Calculated properties

[HSE06@PBE] strontium hydride(111) surface [Fm-3m, no. 225], 10.2 Å thick film: ionization potential (IP) = 4.79 eV
[PBE] cadmium germanium nitride [R3m, no. 160], substitutional In impurity at the Cd site (In_Cd), 1 of 7 replaced: unit-cell edge length a = 3.381 Å, lattice constant c = 17.21 Å, mean dopant-site bond length (CN = 4) = 2.150 Å, lattice volume change on a per-atom basis = 0.774 %
[LDA] GeSiO4 [P-421m], neutral Si vacancy, 24-atom cell (remark: doubtful: the moment doesn't fit the electron count, so bands are partly filled on this k-mesh): net spin magnetization integrated over the cell = 3.083 Bohr magnetons, maximum site-projected spin moment = 0.344 Bohr magnetons
[HSE06@PBE] lithium fluoride(110) surface [Fm-3m, no. 225], 9.9 Å thick film: electron affinity = 0.91 eV; vs expt.: LiF (Fm-3m): electron affinity 1 eV (nanostructure, 15 nm nanocrystalline film on Si(001), not epitaxial, (e)
[PBE] ScGaN2 [P-4m2, no. 115], neutral Ga monovacancy (V_Ga), pure-element reservoirs, 32-atom supercell: ΔEf = 6.70 eV
[HSE06@PBE] Zn2MgO3 [Imm2, no. 44], +1% biaxial strain in the (100) plane ({110} of the parent cubic lattice): calculated largest Eg near the Fermi energy = 3.162 eV, calculated E_LUMO − E_HOMO = 3.162 eV; vs expt.: Zn2MgO3 (alloy, P63mc): band gap 3.99 eV (film, optical transmission)
[PBEsol] cubic LAO [Pm-3m, no. 221]: volume per atom = 10.8 Å3/atom; vs expt.: volume 11.11 Å³/atom (diffraction)
[PBE] half-Heusler SnAuSc(110) surface, 20.7 Å thick film: E_surf = 1.27 J/m²
[rev-vdW-DF2] PtTaSe4 [P-3m1, no. 164], substitutional Cr impurity at the Pt site (Cr_Pt), 1 of 4 replaced: substitution energy = -0.15 eV
[LDA] SnPd, (010) surface slab, ~8 Å thick: WF = 4.64 eV
[RPBE+D3] GaLiAu(110) surface [F-43m, no. 216], 19.1 Å thick film (remark: doubtful: it includes the strain energy of another functional's geometry): E_surf = 0.94 J/m²
[PBEsol] 4H-SiC [P63mc]: unit-cell edge length a = 3.080 Å, lattice constant c = 10.08 Å; vs expt.: a = 3.081, c = 10.085 Å (4H)
[PBE] Cd2BrCl3 [Fmm2, no. 42]: calculated energy gap = 2.69 eV
[r2SCAN] Cd2TeSe [P-4m2, no. 115], neutral Se monovacancy (V_Se), periodic cell with 32 atoms: average outward relaxation of the first-neighbor shell around the defect = 0.015 Å, largest displacement magnitude among host-lattice atoms = 0.768 Å
[PET-OMAD-S (machine-learned potential)] Zn3Au2Cu7 [P321, no. 150]: E_form = -0.06 eV atom⁻¹
[LDA] ZrHfMg2O6 [R3, no. 146]: ΔE_mix vs. R-3 MgHfO3 and R-3 MgZrO3 = 0.049 meV per atom
[PBEsol] BaSr3Sn4O12 [P-42m] (remark: doubtful: it includes the strain energy of another functional's geometry): ΔE_mix vs. I4/mcm SrSnO3 and I4/mcm BaSnO3 = 6.952 meV per atom
[PET-OMat-S (machine-learned potential)] AlGa2ScO6 [R3, no. 146], substitutional Si impurity at the Ga site (Si_Ga) (site 2 of 2), 1 of 8 replaced: substitution energy = -0.90 eV
[PBE+D3(BJ)] beta-gallium(II) sulfide, 2D form, 3 monolayers: average electron effective mass = 0.50 m0
[LDA] L12 SnMg3 (remark: doubtful: it includes the strain energy of another functional's geometry): E_form = -0.16 eV atom⁻¹
[PBEsol] In3GaPAs3 [Pmm2]: unit-cell edge length a = 4.186 Å, b-axis length = 8.396 Å, lattice constant c = 5.933 Å
[PBEsol] zirconium orthosilicate [I-4m2, no. 119]: D_calc = 2.167 g/cm^3, avg. NN distance rNN = 1.682 Å, mean separation ⟨d⟩ between zirconium and its 4 closest neighbors = 1.944 Å; vs expt.: ZrSiO4 (zircon, I41/amd): density 4.68 g/cm³ (298 K, approximate)
[PW91] B1 indium(III) arsenide: volume per atom = 24.3 Å3/atom; vs expt.: InAs (F-43m): volume 27.79 Å³/atom (diffraction)
[vdW-DF-C09] MoHfN2 [P-6m2, no. 187]: DOS near EF (about ±0.2 eV) = 0.613 states/eV per atom, Fermi-surface average of vF = 2.851 10⁵ m/s
[PBEsol] SnNaP [P63mc, no. 186], neutral P self-interstitial (P_i), periodic cell with 24 atoms (remark: doubtful: the moment doesn't fit the electron count, so bands are partly filled on this k-mesh): net spin magnetization integrated over the cell = 0.655 Bohr magnetons, maximum site-projected spin moment = 0.103 Bohr magnetons
[LDA] molybdenum(VI) oxide-II [P21/m, no. 11], 2D form, 2 monolayers: calculated energy gap = 1.64 eV; vs expt.: bulk MoO3 (Pnma): band gap 2.8 eV (powder, diffuse reflectance)
[r2SCAN] Ge3N4 [P31c], neutral N vacancy (site 3 of 4), 28-atom cell (remark: doubtful): net spin magnetization integrated over the cell = 0.499 Bohr magnetons, maximum site-projected spin moment = 0.105 Bohr magnetons
[PBEsol] Y2MgGe2 [P4/mbm, no. 127]: unit-cell edge length a = 7.200 Å, lattice constant c = 4.193 Å
[PBE] NbTa2N3 [P-6, no. 174], neutral Nb monovacancy (V_Nb), pure-element reservoirs, 36-atom supercell: ΔEf = 3.76 eV
[PBE] Bi3W6Hf6Sb [R3, no. 146]: volume per atom = 19.6 Å3/atom
[PBEsol] SnGe [F-43m, no. 216]: DOS near EF (about ±0.4 eV) = 0.066 states/eV per atom
[AM05] In4Au(100) surface [C2/m, no. 12], 9.1 Å thick film (remark: doubtful: it includes the strain energy of another functional's geometry): E_surf = 0.51 J/m²